We ran r2SCAN meta-GGA on K2NaVO3 [P42/mnm] and found that its magnetic moment is 0.0 μ_B/atom.
We ran DFT (PBE) on NiGaAl2 [P4_2/mnm] and found that its magnetic moment is 0.0 μ_B/atom.
When ordered Mn2Ga0.5Al0.5B2 [C2/m] is calculated with revPBE, the magnetic moment is 0.2 μ_B/atom.
When tetrataenite (FeNi) ((001)-plane biaxial strain: +1%) is calculated with DFT-LDA, the magnetic moment is 1.6 μ_B/atom. In experiments on unstrained Fe0.5Ni0.5 (alloy, Fm-3m), the saturation moment per atom is 1.56 μB (single crystal, 300 K, disordered, volume magnetization).
We ran PBE+U on CdCo7O8 [Cm] and found that its magnetic moment is 0.2 μ_B/atom.
When InVSe4 [P2_1/c] (in the ferromagnetic phase) is calculated with WC, the magnetic moment is 0.2 μ_B/atom.
When AgCuCr2O4 [C2/m] (+6.75% shear strain between [100] and [010]) is calculated with DFT (PBEsol), the magnetic moment is 0.8 μ_B/atom.
We ran r2SCAN meta-GGA on NaMn3Fe4O12 [Im-3] and found that its magnetic moment is 1.5 μ_B/atom.
We ran DFT-LDA on SrRuO3 [I4/mcm] and found that its magnetic moment is 0.2 μ_B/atom. When SrRuO3 (orthorhombic distorted perovskite (GdFeO3 type), Pnma) is measured, the saturation moment per atom is 0.28 μB (high-field magnetization).
We ran DFT (PBEsol) on CrTiHfN3 [Imm2] ((001)-plane biaxial strain: -1%) and found that its magnetic moment is 0.3 μ_B/atom.
We ran DFT (PBE) on Nb9Os4Fe2 [Cmm2] and found that its magnetic moment is 0.1 μ_B/atom.
When cubic double perovskite Sr2CrReO6 ((111)-plane biaxial strain: -3.6%) is calculated with DFT (PBEsol) (remark: doubtful), the magnetic moment is 0.1 μ_B/atom. In experiments on Sr2CrReO6 (Fm-3m), the saturation moment per atom is 0.129 μB (film, magnetometry).
When RhCu [P-6m2] is calculated with PW91, the magnetic moment is 0.2 μ_B/atom.
We ran DFT-LDA on WVS2Se2 [P3m1] ((0001)-plane biaxial strain: +2.4%) and found that its magnetic moment is 0.1 μ_B/atom.
We ran HSE06 hybrid DFT on Nd2MnO4 [Fmmm] (using the Nd2CoO4 cell parameters) and found that its magnetic moment is 0.1 μ_B/atom.
When CoCu [P-6m2] (using the CoPd cell parameters) is calculated with optB88-vdW, the magnetic moment is 0.8 μ_B/atom.